Calculated properties

We ran MACE-MPA-0 (machine-learned potential) on Cu4In2SnBi (Pmm2) and found that its average volume per atom is 19.9 Å3/atom.
When CaMgAu5 (I-4m2) is calculated with PET-OMAD-S (machine-learned potential), the average volume per atom is 18.8 Å3/atom.
We ran PBEsol on FeCo5Au2N2 (I4/mmm) and found that its average volume per atom is 10.8 Å3/atom.
We ran MACE-MPA-0 (machine-learned potential) on Sr6AgMg (Fmmm) and found that its average volume per atom is 44.5 Å3/atom.
We ran PBEsol on La2PtNiZn4 (Amm2) and found that its average volume per atom is 18.7 Å3/atom.
When Y4Zr4BiSb3 (Amm2) is calculated with PET-OMat-S (machine-learned potential), the average volume per atom is 25.7 Å3/atom.
We ran HSE12 on Hf2Fe2IrRhIn2 (P-4m2) and found that its average volume per atom is 15.9 Å3/atom.
When ZnInGa (P4/nmm) is calculated with PBEsol, the average volume per atom is 19.3 Å3/atom.
We ran PBEsol on Cd5PbS6 (C2/m) and found that its average volume per atom is 20.6 Å3/atom.
When MoIrAl (Imma) is calculated with PBEsol, the average volume per atom is 14.5 Å3/atom.
We ran EAM (force field) on Co3PtPd2 (C2/m) and found that its average volume per atom is 13.0 Å3/atom.
When Mg8Hf3ZrPb4 (I4/mmm) is calculated with PBEsol, the average volume per atom is 21.4 Å3/atom.
When InGa2Sc3N6 (Amm2) is calculated with PBEsol, the average volume per atom is 12.7 Å3/atom.
When zirconium germanate (I41/amd) is calculated with r2SCAN, the average volume per atom is 11.8 Å3/atom. As measured, ZrGeO4 (I41/a) has a volume of 10.41 Å³/atom (diffraction).
We ran PBEsol on Ag3SbO4 (P-43n) and found that its average volume per atom is 14.9 Å3/atom.
When Mg2ZnHgSe4 (Cm) is calculated with MACE-MPA-0 (machine-learned potential), the average volume per atom is 27.2 Å3/atom.